DFT results

formula & space group & measured & theory & compression modulus [GPa] \\
\hline
MgSr$_{2}$Na$_{4}$Si$_{2}$N$_{6}$ & C2/m & - & r²SCAN & 84 \\
CoCu$_{2}$SiO$_{5}$ & C2/c & - & r²SCAN+U & 94 \\
CdCa$_{3}$O$_{4}$ & Cmmm & - & r²SCAN+rVV10 & 127 \\
LN-type SnZnO$_{3}$ & - & - & r²SCAN+rVV10 & 199 \\
chalcopyrite ZnSiP2 & I-42d & bulk modulus = 97.5 GPa (powder) & r²SCAN & 94 \\
Th3NpN6 & R-3 & - & r²SCAN & 169 \\
CuAlGeSe4 & I-4 & - & r²SCAN & 45 \\
Pr$_{2}$C$_{2}$H & C2/m & - & r²SCAN & 59 \\
NiMnSi$_{2}$ & P2$_{1}$ & - & r²SCAN & 185 \\
Cu$_{2}$Pt$_{5}$Ge & Cmmm & - & r²SCAN & 225 \\
MnCoAl2 & P4/mmm & - & r²SCAN & 118 \\
ZnMgO$_{2}$ & Pna2$_{1}$ & - & r²SCAN & 137 \\
Sc$_{6}$AsS$_{3}$ & P2$_{1}$/m & - & r²SCAN & 88 \\
SnFeAg$_{2}$Se$_{4}$ & I$\bar{4}$2m & - & r²SCAN & 53 \\
KYTe$_{2}$O$_{6}$ & Pnma & - & r²SCAN & 30 \\
K2V3O8 & P4bm & - & r²SCAN & 42 \\